Q: What does GGA-PBE give for RhNiAl2 (space group P4/mmm)?
A: The formation enthalpy is -0.83 eV/atom.

Q: What does rev-vdW-DF2 give for ScCuS2 (space group P3m1) (under uniaxial strain of -0.8% in the [0001] direction)?
A: The theoretical minimum vertical band gap is 1.532 eV.
Measurements on unstrained ScCuS2 (P3m1) find a smallest direct gap of 2.3 eV (optical absorption).

Task: estimate the WC result for cubic perovskite CsCdF3 (space group Pm-3m).
Answer: theoretical band-gap energy 3.30 eV

Task: estimate the PBE+SOC result for MgPt (space group P-6m2) (on the lattice of LiPt).
Answer: N(E) within ~0.2 eV of E_F 0.461 states/eV per atom and mean Fermi speed 7.792 10⁵ m/s

Task: estimate the GGA-PBE result for AlAg (space group P3m1).
Answer: V/N 17.1 Å³ per atom
When AlAg (R-3m) is measured, the volume is 17.18 Å³/atom (diffraction).

Q: What does PW91 give for ZrPtGe (space group F-43m) (under uniaxial strain of -3% in the [110] direction)?
A: The V/N is 19.8 Å³ per atom.
In the lab, unstrained ZrPtGe (Pnma) shows a volume of 16.91 Å³/atom (295 K, diffraction).

Task: estimate the mBJ result for MgZn2SSe2 (space group I-4m2).
Answer: conduction-band effective mass 0.25 m₀

Task: estimate the HSE06@PBE result for antifluorite beryllium carbide (-0.8% biaxial strain parallel to (001)).
Answer: theoretical band-gap energy 1.86 eV

Task: estimate the GGA-PBE result for infinite-layer CaCuO2 (at a pressure of 20 GPa).
Answer: ρ_0λ within the basal plane 11.50 10⁻¹⁶ Ω m² and c-axis resistivity scaling figure of merit (ρ_0λ) 406.1 10⁻¹⁶ Ω m²

Q: What does DFT-LDA give for wurtzite AlN (space group P63mc) (+2% biaxial strain in the (0001) plane, other dimensions held)?
A: The theoretical band-gap energy is 3.92 eV.
In experiments on unstrained AlN (adamantine, P63mc), the band gap is 6.2 eV (300 K).

Q: What does GGA-PBEsol give for B2 potassium chloride (space group Pm-3m)?
A: The shear modulus (VRH average) is 11.77 GPa, the aggregate Young's modulus Y (VRH) is 29.99 GPa, the C11 is 52.60 GPa, the C12 is 6.84 GPa and the C44 is 7.29 GPa.
When KCl (Fm-3m) is measured, the shear modulus is 10.5 GPa (isotropic-solid value) and the Young's modulus is 24 GPa (single crystal, 298 K, forged).

Q: What does GGA-PBEsol give for Ta2WN3 (space group P-62m)?
A: The C33 is 647.1 GPa, the C44 is 164.2 GPa, the ħω_p (directional average) is 4.470 eV, the unscreened plasma energy in the basal plane is 3.899 eV, the unscreened plasma frequency along c is 5.435 eV and the bulk resistivity × MFP, directional mean is 11.67 10⁻¹⁶ Ω m².

Q: What does GW (G₀W₀@PBEsol) give for löllingite-type ruthenium diarsenide (+2% biaxial strain in (001), no Poisson relaxation)?
A: The theoretical band-gap energy is 0.74 eV.
Measurements on unstrained RuAs2 (Pnnm) find a band gap of 0.69 eV (powder, temperature-dependent resistivity).

Q: What does GGA-PBEsol give for MoP (space group I41md)?
A: The N(E) within ~0.2 eV of E_F is 0.593 states/eV per atom, the mean Fermi speed is 4.082 10⁵ m/s, the shear modulus (VRH average) is 121.0 GPa, the aggregate Young's modulus Y (VRH) is 310.8 GPa, the C11 is 407.1 GPa and the C12 is 179.4 GPa.

Task: estimate the PET-OMat-S (machine-learned potential) result for Zr3WN4 (space group Pm-3m).
Answer: V/N 11.6 Å³ per atom

Task: estimate the r2SCAN meta-GGA result for ordered Ge0.25Si0.75 (space group P-4m2) (-0.8% biaxial strain parallel to (001)).
Answer: theoretical minimum vertical band gap 0.870 eV